Simulation summary

ScBi$_2$FeO$_6$ [R3] by r²SCAN+rVV10 (remark: not the ground state) → largest spin moment on one atom 3.856 μB
Mo2SSe3 [Cm] by r²SCAN+rVV10 → calculated band gap 0.8 eV
pilsenite (Bi4Te3) [R-3m], (11-20) surface, 4.4 Å film by HSEsol → calculated band gap 0.0 eV
Sr2HfSnO6 [I4/m], Pb substituting for Sn, 1 in 4 by PET-MAD-S 1.6+D3(BJ) (machine-learned potential) → substitution energy 3.2 eV
Bi2Br5Cl, sheet by optB88-vdW (remark: doubtful) → electron affinity 4.5 eV
Sr$_3$ZrHf$_2$O$_9$ [Cmmm] by RPBE → formation energy -3.3 eV per atom
ordered Sn$_{0.5}$Ge$_{0.5}$O$_2$(010) surface [P2$_1$2$_1$2], slab thickness = 10.2 Å by HSE06@PBE → calculated smallest direct gap 2.976 eV
BaHfCCl(11$\bar{2}$0) surface [R3m], slab thickness = 3.6 Å by DFT (PBE) → density of states within about 0.2 eV of the Fermi level 0.512 states/eV per atom
TaNbCN(11$\bar{2}$0) surface [R3m], slab thickness = 6.3 Å by DFT (PBEsol) → surface energy 3.0 J/m²
BaCu2Se2 [I4/mmm], Br substituting for Se, 1 in 10 by DFT-LDA → calculated widest gap near the Fermi level 0.632 eV, calculated gap between filled and empty levels 0.000 eV; vs experiment: undoped BaCu2Se2 (Pnma): band gap = 1.8 eV (powder, 295 K, diffuse reflectance)
Cu$_2$Al$_5$(010) surface [P$\bar{1}$], slab thickness = 11.3 Å by DFT (PBE) → calculated band gap 0.0 eV
zinc-blende SiC, N replacing C, doped with 3.7% nitrogen by DFT (PBE) (remark: doubtful) → net spin moment of the cell 0.262 μB, largest spin moment on one atom 0.002 μB
ordered GaP$_{0.6}$As$_{0.4}$(100) surface [I$\bar{4}$m2], slab thickness = 7.9 Å by r2SCAN meta-GGA → electron affinity 4.0 eV
LiNbO3-type LiTaO$_3$(11$\bar{2}$0) surface, slab thickness = 7.7 Å by PET-OMat-S (machine-learned potential) → surface energy 1.3 J/m²
Hg5STe4 [Imm2], (100) surface, 6.8 Å film by PET-OMAD-S (machine-learned potential) → surface energy 0.2 J/m²
hcp Au [P63/mmc], (0001) surface, 7.3 Å film by DFT (PBE) → density of states within about 0.2 eV of the Fermi level 0.320 states/eV per atom
In$_2$AlSb$_3$(11$\bar{2}$0) surface [P3m1], slab thickness = 4.5 Å by PET-OMAD-S (machine-learned potential) → surface energy 0.4 J/m²
TaNbO$_5$(010) surface [P2$_1$/m], slab thickness = 7.7 Å by CHGNet 0.3.0+D3(BJ) (machine-learned potential) → surface energy 0.7 J/m²
SnPtS$_4$(110) surface [Imma], slab thickness = 5.1 Å by DFT (PBEsol) → mean distance to the nearest neighbour 2.345 Å, distance between the film's outermost nuclei 3.079 Å, shortest distance between two atoms 2.304 Å
MnTiI$_6$ [R3], two-dimensional structure, 2 ML by DFT (PBE) → electron affinity 5.2 eV
TaHfSe$_4$ [P$\bar{6}$m2], Br replacing Se (next to 3 Hf), 1-in-16 replacement by PBE+D3(BJ) → substitution energy -0.7 eV
ordered In$_{0.75}$Al$_{0.25}$P(11$\bar{2}$0) surface [P3m1], slab thickness = 8.1 Å by DFT (PBEsol) → electron affinity 3.8 eV
Ta$_2$NbCN$_2$(010) surface [Amm2], slab thickness = 18.5 Å by PET-MAD-S 1.6 (machine-learned potential) → surface energy 3.2 J/m²
HfSn$_3$O$_8$ [Cmmm], neutral H at an interstitial site, 24 atoms per supercell by DFT (PBE) → largest shift of a host atom 0.332 Å
diamond (C), (111) slab, 22.6 Å thick hydrogen-passivated film by PBE+D3(BJ) → ionization energy 3.4 eV
LaY [R3m] by DFT (PBE) → density of states within about 0.2 eV of the Fermi level 1.557 states/eV per atom
Pt$_5$InAs [P4/mmm], neutral Pt-on-As antisite defect, supercell size: 28 atoms, reference: pure elements by MACE-MPA-0 (machine-learned potential) → formation energy 1.9 eV
tetragonal perovskite BaTiO$_3$ by SevenNet-0+D3(BJ) (machine-learned potential) → volume 13 Å³ per atom; vs experiment: volume = 12.81 Å³/atom (298 K, diffraction)
LiRuGa2 [Fm-3m] by MACE-MPA-0 (machine-learned potential) → formation energy -0.4 eV per atom
B11 TiCu(100) surface, slab thickness = 7.8 Å by DFT (PBE) → mean distance to the nearest neighbour 2.578 Å, distance between the film's outermost nuclei 6.135 Å, shortest distance between two atoms 2.525 Å
Hf$_2$CH [R$\bar{3}$m], N replacing C, 1-in-7 replacement by DFT (PBEsol) → substitution energy -1.8 eV
ScInN2 [C2/m], neutral Sc vacancy, 32-atom cell, from the pure elements by r²SCAN+rVV10 (remark: doubtful: it includes the strain energy of another functional's geometry) → formation energy 9.7 eV